First-principles data

HSEsol predicts that a neutral Cu interstitial in Ce2SnSiO8 in I-4m2 (36-atom cell) has a calculated widest band gap in the vicinity of the Fermi level of 1.451 eV, a calculated energy separation between the highest filled and lowest empty states of 0.000 eV, a total spin magnetic moment of the cell of 1 μB and a largest atomic spin magnetic moment of 0.479 μB.
DFT (PBEsol) gives a (110) slab of titanium niobium silicide (TiNbSi4) in No. 22 (6.2 Å thick) a work function of 4.23 eV.
DFT (PBE) predicts that a neutral P-on-Nb antisite (site 7 of 8) in Nb8As3P5 in Cm (32-atom cell) has a DOS within ~0.4 eV of EF of 0.382 states/eV per atom.
DFT (PBE) gives a (010) film of CaMgSi (about 9 Å thick, with Pb for the outermost Mg) a DOS within ~0.2 eV of EF of 0.202 states/eV per atom.
RPBE gives a (010) slab of yttrium scandium nitride (YSc2N3) in No. 12 (14.8 Å thick) an ionisation energy of 2.24 eV.
r2SCAN meta-GGA predicts that the (11-20) surface of TiAl in P-6m2 (10.0 Å film) has a work function of 3.49 eV.
PET-MAD-S 1.6 (machine-learned potential) gives a (11-20) slab of platinum telluride (PtTe) in No. 166 (5.9 Å thick) a surface formation energy of 1.00 J m-2.
DFT (PBE) gives a (010) slab of ordered GaP0.8As0.2 in No. 8 (3.9 Å thick) an E_vac − E_CBM of 3.67 eV.
PET-OMat-S+D3(BJ) (machine-learned potential) predicts that TiSiC2 in No. 115 has a ΔE_mix vs. F-43m SiC and F-43m TiC of 189.5 meV/atom.
DFT-LDA gives titanium sulfide (TiS2) in No. 164 a DOS within ~0.2 eV of EF of 0.207 states/eV per atom and an average vF of 3.563 10⁵ m/s.
DFT (PBE) predicts that a (110) slab of lead tin telluride (PbSn4Te5) in No. 139 (9.7 Å thick) has an ionisation energy of 4.25 eV.
vdW-DF-cx predicts that the (111) surface of K2S in Fm-3m (12.5 Å film) (remark: doubtful: it includes the strain energy of another functional's geometry) has a surface formation energy of 0.27 J m-2.
DFT (PBE) gives Ta2Al2Bi2LiKO12 in No. 107 a volumetric mass density of 7.278 g/cc, an average nearest-neighbor distance ⟨dNN⟩ of 2.040 angstrom, a cell parameter a of 5.596 angstrom, a lattice parameter c of 15.62 angstrom, an average nearest-neighbor distance around K (CN = 12) of 2.826 angstrom and an average nearest-neighbor distance around Li (CN = 12) of 2.695 angstrom.
GFN1-xTB (tight binding) gives a neutral sulfur vacancy defect (site 1 of 8) in niobium tungsten molybdenum sulfide (NbWMo2S8) in No. 1 (24-atom simulation cell) a DOS within ~0.4 eV of EF of 0.367 states/eV per atom.
DFT (PBEsol) gives the (11-20) surface of TaWN2 in P3m1 (7.6 Å film) a DOS within ~0.2 eV of EF of 0.444 states/eV per atom.
SevenNet-l3i5 (machine-learned potential) predicts that CuAgAs2S2 in No. 31 has a bulk modulus B0 of 53 GPa.
DFT (PBEsol) predicts that cesium strontium lead chloride (Cs3SrPb2Cl9) in No. 164 has a one-third of the trace of the high-frequency dielectric tensor of 3.257, an orientationally averaged refractive index in the long-wavelength limit of 1.805 and a refractive index difference ne − no of -0.011.
DFT-LDA predicts that a sheet of Mo3Se2STe3 has a directionally averaged hole effective mass (harmonic mean) of 0.999 m_e.
r2SCAN meta-GGA predicts that copper silver iodide (CuAg3I4) in No. 215 has a directionally averaged hole effective mass (harmonic mean) of 0.492 m_e.
HSE06@PBE gives a (110) slab of zinc-blende Si0.5Ge0.5 (H-passivated thin film, t = 17.7 Å) an ionisation energy of 4.73 eV.
PBE+D3 predicts that a (11-20) slab of Ga2In3P3As2 in No. 160 (6.1 Å thick) has an ionisation energy of 5.17 eV.
r2SCAN+D4 gives a sheet of Sb2Se3 in No. 62 (1L) an ionisation energy of 5.34 eV. In experiments on Sb2Se3 (orthorhombic, Pbnm setting, Pnma), the ionisation energy is 5.13 eV ((100) face, XPS valence band edge and secondary electron cut-off).
DFT (PBEsol) predicts that a (010) slab of Al6AsP2Sb3 in No. 8 (6.2 Å thick) has a surface formation energy of 0.72 J m-2.
DFT (PBEsol) gives the (11-20) surface of MgHgZnS3 in P3m1 (6.0 Å film) an E_vac − E_CBM of 3.96 eV.
DFT (PBEsol) predicts that a (110) slab of zinc-blende ZnO (11.3 Å thick) has an ionisation energy of 6.02 eV. Experimentally, ZnO (P63mc) has an ionisation energy of 7.47 eV.
DFT-LDA predicts that a (11-20) slab of wurtzite GaAs (8.0 Å thick) has an ionisation energy of 5.39 eV. Experiment gives GaAs (F-43m) an ionisation energy of 5.4 eV (clean surface prepared in UHV, approximate).
r2SCAN meta-GGA predicts that a (100) film of sodium zinc antimonide (NaZnSb) (approximately 11 Å thick, with In on the outermost Na sites) has a DOS within ~0.2 eV of EF of 0.219 states/eV per atom.
PBE+D3(BJ) gives a sheet of NbWTe4 in Pmn21 (1 layer) a work function of 4.70 eV.
DFT-LDA predicts that the (100) surface of TaNbN in P4/nmm (6.2 Å film) has a DOS within ~0.2 eV of EF of 0.803 states/eV per atom.
DFT (PBE) gives a (001) slab of ordered Sn0.5Ge0.5O2 in No. 88 (10.9 Å thick) a surface formation energy of 0.43 J m-2.
r2SCAN meta-GGA gives a neutral calcium vacancy defect (next to 4 C, 6 Ca and 10 Si) in Ca2Si3C in No. 155 (24-atom simulation cell, with respect to the elemental phases) (remark: doubtful: it includes the strain energy of another functional's geometry) a formation energy E_f of 1.58 eV.
rev-vdW-DF2 gives a substitutional selenium impurity at the bromine site (site 2 of 2) in CsBrF4 in No. 12 (1 out of 4) (remark: doubtful: it includes the strain energy of another functional's geometry) a substitution energy E_sub of -1.35 eV.